Simulation summary

We ran vdW-DF-cx on TaW2Te6 in Cm and found that its magnetic moment is 0.0 μB/atom.
When ScCuAsP in P4/nmm is calculated with r2SCAN+rVV10, the width of the hyperbolic range of photon energy is 0.35 eV, the chroma C* is 4, the lightness L* is 77, the redness a* is 3, the yellowness b* is 2 and the least plasma energy over polarisations is 1.61 eV.
We ran HSE on BaPbTi2O6 in P4mm and found that its magnetic moment is 0.0 μB/atom.
When NaCaPtH6 in F-43m is calculated with r²SCAN, the volume is 10 Å³/atom.
When Heusler Co2FeGa is calculated with r²SCAN, the magnetic moment is 1.3 μB/atom. Measurements on Co2FeGa (Fm-3m) find a saturation moment per atom of 1.29 μB.
When KNa2Zn2Sb4 in P4/nmm is calculated with r²SCAN, the least plasma energy over polarisations is 0.05 eV, the share of sunlight that a flat surface absorbs is 48 %, the plasmonic quality −ε1/ε2 at 555 nm is 0.00, the reflectance at 555 nm is 28 %, the transmittance of daylight through a film 10 nm thick is 61 % and the contrast of the reflectance between polarisations at 555 nm is 1 points.
We ran r²SCAN on Na6PbO5 in I4mm and found that its magnetic moment is 0.0 μB/atom.
We ran r2SCAN with spin-orbit coupling on Sr2AuBi in I4/mmm and found that its inversion energy by r2SCAN (negative if inverted) is 0.84 eV.
When LaNi5Sb3 in Cmcm (element: La) is calculated with a learned potential, harmonic, on a structure that the potential relaxed and DFT didn't, the lowest optical phonon at Γ (negative if imaginary) by a learned potential is 34 cm⁻¹, the highest phonon at Γ without the LO shift by a learned potential is 285 cm⁻¹, the lowest phonon among the waves that double the cell (negative if imaginary) by a learned potential is 12 cm⁻¹, the most imaginary phonon (negative, or 0 if there is none) by a learned potential is 0 cm⁻¹, the top of the phonon spectrum by a learned potential is 299 cm⁻¹ and the mean phonon frequency by a learned potential is 155 cm⁻¹.
When Tc4O11F6 in P-1 is calculated with r²SCAN, the formation energy is -1.7 eV/atom.
When BaNi2Ge in R-3m is calculated with r²SCAN, the calculated band gap is 0.0 eV.
We ran DD-RSH-CAM with spin-orbit coupling on wurtzite gallium(III) antimonide and found that its calculated band gap is 0.6 eV. In the lab, GaSb (P63mc) shows a band gap of 0.84 eV (nanostructure, monochromated valence EELS onset).
We ran GGA-PBEsol on BiTh2N2 in I4/mmm and found that its formation energy is -1.6 eV/atom.
We ran r²SCAN on BaMg2Au4 in I4/mmm and found that its volume is 22 Å³/atom.
When potassium metasilicate in Cmcm is calculated with r²SCAN, the magnetic moment is 0.0 μB/atom.
When niobium(V) oxynitride in Pca21 is calculated with HSE, the calculated least direct gap is 2.33 eV. Experimentally, NbON (P21/c) has a band gap of 2.1 eV (film).
When TaNb2Pd2 in I4/mmm is calculated with r²SCAN, the formation energy is -0.3 eV/atom.
We ran HSE on LaSeCl in Pnma and found that its calculated least direct gap is 2.09 eV.
When MAX-phase Ti2GaN is calculated with anisotropic Eliashberg theory in PBEsol, the superconducting temperature by anisotropic Eliashberg theory is 0.0 K.
When α-sodium monouranate is calculated with r²SCAN, the electronic permittivity is 3.58, the lowest optical vibration is 58 cm⁻¹, the highest vibration at Γ, with the longitudinal shift is 795 cm⁻¹ and the frequency of Na in step with its own copies is 191 cm⁻¹.
When Li2CrO3 in I4/mmm is calculated with r2SCAN+U, the density is 3.84 g/cm³, the energy above competing phases is 211 meV/atom and the states at Fermi level is 0.17 per eV per atom.
We ran r2SCAN+rVV10 on CdTaS2 in P63/mmc and found that its formation energy is -0.9 eV/atom.
We ran rev-vdW-DF2 on ZnICl in P42/nmc and found that its volume is 31 Å³/atom.
When RbBiTi2O6 in P4/mmm is calculated with r2SCAN+rVV10, the static dielectric constant is 18.
We ran GGA-PBE on PdAuAl4 in P4/mmm and found that its magnetic moment is 0.0 μB/atom.
We ran derived from perturbation theory for the dielectric response (r2SCAN) on BiSbO3 in P21/m and found that its birefringence within the layers is 0.168.
When ThPd2Ge2 in P4/nmm is calculated with isotropic Eliashberg theory in r2SCAN, the superconducting temperature by isotropic Eliashberg theory is 0.5 K.
When LiB6C in Amm2 (gap: G0W0, wavelength: 1550, thickness: 500) is calculated with r2SCAN with independent particles and G0W0's gap, at 1550 nm, the refractive index at 1550 nm, if that lies below the direct gap is 2.58 and the birefringence at 1550 nm, if that lies below the direct gap is 0.326.
We ran r²SCAN on LaYBe4C4 in P4/mmm and found that its density is 5.12 g/cm³, its cohesive energy is 5.58 eV/atom and its states at Fermi level is 0.259 per eV per atom.
When Mg2PdIn2 in I4/mmm is calculated with r2SCAN+rVV10, the volume is 20 Å³/atom.
When LaPS in Pnma is calculated with HSE, the formation energy is -1.8 eV/atom.
When ErOCl in P63mc (temperature: 300) is calculated with r2SCAN+rVV10, the lattice thermal conductivity in r2SCAN with dispersion forces at 300 K in the best direction is 19.3 W/(m K), the mean lattice thermal conductivity with one isotope of each element at 300 K by the Boltzmann equation in r2SCAN is 13.68 W/(m K), the share of the heat-carrying phonons' scattering that is by four-phonon collisions at 300 K by the Boltzmann equation in r2SCAN is 4 % and the free path beyond which half of the heat is carried at 300 K by the Boltzmann equation in r2SCAN is 44.3 nm.